First-principles data

Cd<sub>6</sub>Se<sub>5</sub>Te (space group R3); MACE-MPA-0 (machine-learned potential) (remark: without LO-TO splitting); highest zone-center phonon 167 cm⁻¹
potassium (space group Im-3m); SevenNet-l3i5 (machine-learned potential); volume 83.0 Å³ per atom; vs experiment: volume = 72.23 Å³/atom (78 K, diffraction)
O<sub>4</sub>SiSn (space group Cc); MACE-MPA-0 (machine-learned potential); lowest optical phonon at the zone centre (negative if imaginary) 47.87 cm⁻¹
Mo<sub>2</sub>Re<sub>2</sub>SSe<sub>7</sub> (space group P3m1), under 4 GPa pressure; r2SCAN+D3(BJ); change in volume -6.757 %